First-principles data

## gamma-Si3N4 (space group Fd-3m), geometry: r2SCAN
HSE06 with spin-orbit coupling results
calculated Eg^dir: 4.78 eV
experiment: band gap = 4.8 eV (c (cubic))

## LuMnO3 (space group P63cm)
HSE06+D3 results
bulk elastic modulus: 184 GPa

## 7M weberite Ca2Ta2O7
PBE+D3 results
electronic contribution to the dielectric constant: 4.66

## Pd3Si (space group Pnma)
r²SCAN+D3 results
cell volume per atom: 14.2 Å3/atom

## ZrW2O8 (space group P213)
r²SCAN0 results
ΔHf: -2.62 eV/atom

## YNi2B2C (space group I4/mmm)
B3LYP results
cell volume per atom: 11.0 Å3/atom

## cubic SiB6
optB86b-vdW results
unit cell dimension a: 4.134 Å
experiment: a = 4.13 Å (diffraction)

## wurtzite AlN
r²SCANh results
unit cell dimension a: 3.101 Å
unit-cell parameter c: 4.965 Å
experiment: a = 3.11, c = 4.979 Å (hexagonal)

## Na3VB6O13 (space group P212121)
LAK results
unit cell dimension a: 7.631 Å
b lattice parameter: 10.193 Å
unit-cell parameter c: 12.412 Å
experiment: a = 7.736, b = 10.188, c = 12.57 Å (273 K, diffraction, on the paper's own axes)

## rock salt RbCl, lattice parameters and atomic positions from r2SCAN+rVV10
DD-RSH-CAM with spin-orbit coupling results
calculated Eg^dir: 8.94 eV
experiment: band gap = 8.5 eV

## AgPd(IO3)3 (space group P-1), geometry: r2SCAN
an optimally tuned hybrid with spin-orbit coupling results
calculated Eg^dir: 3.96 eV

## LiBH4 (space group Pnma)
PBEsol results
calculated energy band gap: 6.69 eV